DFT results

Crystal  Symmetry  System  Method  Mean atomic volume [Å3/atom]  experimental value
SrAg5  P6/mmm  -  DFT-PBEsol  20.8  volume 21.29 Å³/atom (diffraction)
Ti2CoNiSi2  P21/m  -  PET-OMat-S (machine-learned potential)  13.1  -
SnTiSSe3  P3m1  -  r2SCAN+D3(BJ)  23.4  -
λ-MnO2  -  -  DFT (LDA)  10.4  MnO2 (P42/mnm): volume 9.21 Å³/atom (diffraction)
TiW  Pm-3m  uniaxially strained by +2.4% along [111]  DFT-PBEsol  15.7  -
cubic Ag2O  -  -  PET-OMat-S (machine-learned potential)  18.6  volume 17.50 Å³/atom (diffraction)
CrSi2  Fm-3m  -  DFT-r2SCAN  15.4  CrSi2 (P6422): volume 12.02 Å³/atom (diffraction)
Mg6ZnO7  R-3m  biaxially strained by -1.5% in the (10-10) plane  rigid-ion Morse (force field)  9.3  -